Simulation summary

DFT-PBE gives RuNbS₄ in P2₁/c, No. 14 (at 5 GPa) a cell volume per atom of 16.3 Å³/atom. DFT-PBE predicts that B2 HfRu in Pm3̄m, No. 221 has a cell volume per atom of 17.0 Å³/atom. In the lab, HfRu (Pm-3m) shows a volume of 16.90 Å³/atom (diffraction). rVV10 gives Pb2SSe in Pmm2 (at 1.5 GPa) a cell volume per atom of 28.2 Å³/atom. DFT (LDA) predicts that aluminum nitride (AlN) has a cell volume per atom of 10.2 Å³/atom. Experimentally, AlN (P63mc) has a volume of 10.43 Å³/atom (diffraction). DFT-PBE predicts that ZrTiO4 in Pmmm (-1% uniaxial strain along [001]) has a cell volume per atom of 11.9 Å³/atom. DFT-PBE gives B31 nickel monosilicide a cell volume per atom of 12.2 Å³/atom. Experimentally, it has a volume of 12.15 Å³/atom (diffraction). MACE-MPA-0 (machine-learned potential) gives Al₂YLaO₆ in R32, No. 155 (-1.6% biaxial strain in the (0001) plane) a cell volume per atom of 10.6 Å³/atom. GFN1-xTB (tight binding) gives W₄S₇Se in Pm, No. 6 (-2.4% biaxial strain in the (001) plane) a cell volume per atom of 16.6 Å³/atom. PET-OMat-S (machine-learned potential) gives Cr2AlNbSe6 in R3 a cell volume per atom of 20.9 Å³/atom. DFT-PBE gives HfCdNSb in P3m1, No. 156 a cell volume per atom of 25.2 Å³/atom. PET-OMat-S+D3(BJ) (machine-learned potential) predicts that Ga₈TeSe₇ in P3m1, No. 156 has a cell volume per atom of 25.2 Å³/atom. DFT-PBEsol gives Zn₂CdMgSi₂O₈ in C2, No. 5 (-0.5% biaxial strain in the (010) plane) a cell volume per atom of 12.0 Å³/atom. DFT-PBEsol predicts that Al₂Cu₉Ru in P3̄m1, No. 164 has a cell volume per atom of 12.0 Å³/atom. SevenNet-0 (machine-learned potential) gives CaMgO2 in Fd-3m a cell volume per atom of 11.9 Å³/atom. PBE+D3(BJ) predicts that corderoite (Hg3S2Cl2) in I213 has a cell volume per atom of 25.0 Å³/atom. In the lab, Hg3S2Cl2 (I213) shows a volume of 25.52 Å³/atom (diffraction). MACE-MPA-0 (machine-learned potential) predicts that lanthanum scandate (LaScO₃) in P3m1, No. 156 (at 4 GPa) has a cell volume per atom of 13.8 Å³/atom. Experiment gives LaScO3 (Pnma) at ambient pressure a volume of 13.31 Å³/atom (diffraction). PET-OMat-S (machine-learned potential) gives SnIn₅ in C2/m, No. 12 (+0.75% biaxial strain in the (010) plane) a cell volume per atom of 28.0 Å³/atom. GFN1-xTB (tight binding) predicts that HfSi₂N₄ in Pm, No. 6 (-1% uniaxial strain along [010]) has a cell volume per atom of 12.5 Å³/atom. PBE+U predicts that Co₅Na₂Ge₄O₁₄ in P1̄, No. 2 has a cell volume per atom of 13.1 Å³/atom. optB88-vdW gives TiNbSiGe in Pmmm, No. 47 (at 5 GPa) a cell volume per atom of 15.8 Å³/atom. DFT (r2SCAN) predicts that GaIn₃S₆ in R3, No. 146 (+3% biaxial strain in the (0001) plane) has a cell volume per atom of 22.0 Å³/atom. PET-OMat-S (machine-learned potential) gives HfVTi2O8 in Cmm2 (-0.5% biaxial strain in the (100) plane) a cell volume per atom of 11.0 Å³/atom. PW91 gives In5AsSb4 in R3m a cell volume per atom of 35.5 Å³/atom. PET-OMat-S (machine-learned potential) predicts that Ga₃AlN₂P₂ in P3m1, No. 156 (+2.4% biaxial strain in the (0001) plane) has a cell volume per atom of 16.7 Å³/atom.